Ga6P5As (space group P-4m2), -0.5% uniaxial strain along [100] by GFN1-xTB (tight binding) → cell volume per atom 23 Å³ per atom
14H-SiC (space group P3m1), -0.8% uniaxial strain along [11-20] by DFT (PBEsol) → calculated direct band gap 2.762 eV [measured: unstrained SiC (3C, F-43m): smallest direct gap = 6.0 eV (298 K)]
FeCo3PdNi3 (space group P-4m2) by EAM (force field) (remark: without LO-TO splitting) → highest Γ-point phonon frequency 299 cm^-1
ordered NiGe0.125Si0.875 (space group Pm) by MACE-MPA-0 (machine-learned potential) (remark: without LO-TO splitting) → highest Γ-point phonon frequency 363 cm^-1
Cd3Zn2S3Se2 (space group Cm) by Stillinger-Weber (force field) → bulk elastic modulus 68 GPa
In4Sb3N (space group P-43m) by PET-OMat-S (machine-learned potential) → cell volume per atom 30 Å³ per atom
Pt5SbSi (space group P4/mmm) by DFT (PBEsol) → D(E) averaged from about 0.2 eV below to about 0.2 eV above EF 0.449 states/eV per atom
TaS2, ultrathin sheet by PBE+SOC → D(E) averaged from about 0.2 eV below to about 0.2 eV above EF 0.698 states/eV per atom
CaMgF4 (space group P4/mmm) by DFT (PBE) → lowest zone-centre optic mode frequency (negative when imaginary) 42.89 cm^-1, average ε∞ 2.208, directionally averaged long-wavelength refractive index 1.486, linear birefringence (e-ray index minus o-ray index) 0.007
Co3Ni4Cu (space group P4mm), -1% uniaxial strain along [100] by PET-OMat-S (machine-learned potential) → cell volume per atom 11 Å³ per atom
Hf3TiN4 (space group Pm-3m) by DFT (r2SCAN) → bulk elastic modulus 290 GPa
AgCu2Sn (space group Pmm2) by PET-OMat-S (machine-learned potential) (remark: without LO-TO splitting) → highest Γ-point phonon frequency 185 cm^-1
Pb2HfTiO6 (space group P4mm) by DFT (PBE) → ΔEf -2.5 eV atom⁻¹
InAlSb2 (space group P-4m2), -0.75% biaxial strain in the (001) plane by HSE06@PBE → calculated direct band gap 0.897 eV
cubic SrF2 (space group Fm-3m) by GW (G0W0@PBE) → calculated direct band gap 10.31 eV
ordered ZrS1.5Se0.5 (space group P3m1) by rev-vdW-DF2 → ΔEf -1.6 eV atom⁻¹
Nb2VN3 (space group P-6m2) by CHGNet 0.3.0 (machine-learned potential) → cell volume per atom 10 Å³ per atom
h-BN, -1.5% uniaxial strain along [1-100] by rev-vdW-DF2 → cell volume per atom 9 Å³ per atom [measured: unstrained BN (P63/mmc): volume = 9.04 Å³/atom (diffraction)]
In2AlP3 (space group P3m1) by DFT (PBE) (remark: doubtful) → average ε∞ 10.06, directionally averaged long-wavelength refractive index 3.172
BaLaNi2O6 (space group P4/mmm) by DFT (PBE) → ΔEf -1.8 eV atom⁻¹
Cd4ZnSeS4 (space group Cm), +2.4% uniaxial strain along [010] by Stillinger-Weber (force field) → cell volume per atom 25 Å³ per atom
KScSn2O6 (space group Amm2) by MACE-MPA-0 (machine-learned potential) (remark: without LO-TO splitting) → highest Γ-point phonon frequency 733 cm^-1
WCrB8 (space group C2/m) by PET-OMat-S (machine-learned potential) → cell volume per atom 8 Å³ per atom
Co3S4 (space group Fd-3m), +0.5% biaxial strain in the (001) plane by DFT (PBE) → D(E) averaged from about 0.4 eV below to about 0.4 eV above EF 0.676 states/eV per atom, E_strain 0.353 meV/atom, mean biaxial stress (tension positive) 0.974 GPa